monoclinic Li₂SO₄·H₂O [P2₁, #4] | LDA | formation energy per atom -1.93 eV per atom; vs experimental value: formation enthalpy -1.7847 eV/atom (298 K)
rock salt silver bromide [Fm3̄m, #225] | B3LYP | bulk modulus 33 GPa; vs experimental value: bulk modulus 40.6 GPa (rock salt, single crystal, from stiffness constants)
Co2SiO4 [Pnma] | r2SCANh | theoretical energy gap 2.98 eV
Ga4SnS7 [Pc] | GGA-PBE | formation energy per atom -0.66 eV per atom
tetragonal perovskite barium titanate | optB88-vdW | theoretical energy gap 1.84 eV; vs experimental value: band gap 3.2 eV (tetragonal, approximate)
tetragonal bismuth oxyiodide | vdW-DF2 | formation energy per atom -1.04 eV per atom
A15 Cr3Ga [Pm-3n] | BEEF-vdW | magnetic moment 0.00 μ_B/atom
orthorhombic Ga₂S₅Sn₂ [Pna2₁, #33], r2SCAN-optimized structure | G0W0@r2SCAN | theoretical energy gap 2.65 eV; vs experimental value: Ga2S5Sn2 (orthorhombic): band gap 2.14 eV
C14 GdRu₂ | HSE | a 5.233 Å | cell length c 9.031 Å; vs experimental value: a = 5.276, c = 8.904 Å (MgZn2 type (C14))
marcasite-type OsP2 [Pnnm] | SCAN | theoretical energy gap 0.98 eV; vs experimental value: optical gap 1.2 eV (ceramic, 298 K, approximate, sintered sample, diffuse reflectance)
orthorhombic chromium monoboride | r2SCAN0 | m_spin(Cr) 2.96 μB
tetragonal thorium oxytelluride [P4/nmm, #129] | GGA-PBE | a 4.136 Å | cell length c 7.723 Å; vs experimental value: a = 4.128, c = 7.558 Å (diffraction)